DFT results

(001)-oriented hafnium oxysulfide surface (No. 198), 8.4 Å thick film
functional: HSE06@PBE
electron affinity χ: 2.5 eV

(001)-oriented sodium thioarsenate surface (No. 114), 7.2 Å thick film
functional: GGA-PBEsol
electron affinity χ: 4.1 eV

MgPb3O4 (No. 107), 2D sheet, 1-layer-thick film
functional: HSE06@PBE
remark: doubtful
electron affinity χ: 1.5 eV

(110)-oriented chalcopyrite cadmium silicon arsenide surface (No. 122), 6.3 Å thick film
functional: DFT-LDA
electron affinity χ: 4.8 eV
experiment: CdSiAs2 (chalcopyrite, I-42d): electron affinity 3.85 eV

(11-20)-oriented Ba2OS surface (No. 166), 8.3 Å thick film
functional: PBE+D3(BJ)
electron affinity χ: 0.5 eV

BiSbSe2Te (No. 160), 2D sheet, 1-layer-thick film
functional: r2SCAN+D4
electron affinity χ: 4.6 eV

InAl2Sb3 (P3m1), (11-20) surface, 4.4 Å film
functional: GGA-PBEsol
electron affinity χ: 3.7 eV

(001)-oriented monoclinic zirconia surface (No. 14), 10.6 Å thick film
functional: GGA-PBEsol
remark: doubtful: a label or description may not fit the structure that was computed
electron affinity χ: 3.3 eV
experiment: ZrO2 (phase not stated): electron affinity 2.5 eV

In4NAs3 (R3m), (11-20) surface, 6.1 Å film
functional: r²SCAN
electron affinity χ: 4.4 eV

(010)-oriented GaAlP2 surface (No. 26), 20.2 Å thick film
functional: GGA-PBE
electron affinity χ: 4.1 eV

HfNCl (R-3m), sheet, 2 layers
functional: vdW-DF-C09
electron affinity χ: 4.5 eV

3R-indium monoselenide, 2D sheet, 2-layer stack
functional: PBE+D3(BJ)
electron affinity χ: 4.6 eV
experiment: InSe (layered, R3m): electron affinity 4.45 eV (few layers)

alpha-MgCl2 (R-3m), sheet, 2 layers
functional: PBE+D3(BJ)
electron affinity χ: 2.3 eV

(0001)-oriented ilmenite-type magnesium metagermanate surface (No. 148), 9.2 Å thick film
functional: RPBE
electron affinity χ: 2.3 eV

InGaS2 (No. 160), 2D sheet, 2-layer stack
functional: HSE06@PBE
remark: doubtful
electron affinity χ: 4.5 eV

Bi3SbSe3Te3 (No. 8), 2D sheet, 1-layer-thick film
functional: r2SCAN+D3(BJ)
remark: doubtful
electron affinity χ: 4.5 eV

(001)-oriented monoclinic hafnium oxide surface (No. 14), 7.9 Å thick film
functional: DFT-LDA
electron affinity χ: 3.6 eV
experiment: HfO2 (phase not stated): electron affinity 2.5 eV

GaAlSbAs (R3m), (11-20) surface, 6.3 Å film
functional: r2SCAN+D3(BJ)
electron affinity χ: 4.8 eV

BiSbSe3 (No. 160), 2D sheet, 2-layer stack
functional: PBE+D3
remark: doubtful
electron affinity χ: 5.0 eV

Al2CS (R-3m), (11-20) surface, 9.6 Å film
functional: rev-vdW-DF2
electron affinity χ: 4.6 eV

HgZnO2 (P3m1), (11-20) surface, 5.0 Å film
functional: PBE+D3
electron affinity χ: 4.2 eV

InBi (F-43m), (110) surface, 9.5 Å film
functional: GGA-PBEsol
electron affinity χ: 3.9 eV

(010)-oriented In2Al2PAs3 surface (No. 8), 10.3 Å thick film
functional: DFT-LDA
electron affinity χ: 4.4 eV

(110)-oriented cubic indium phosphide surface (No. 216), 16.6 Å thick film
functional: HSE06@PBE
electron affinity χ: 3.9 eV
experiment: electron affinity 4.38 eV (single crystal, (110) face, photoelectric threshold minus gap)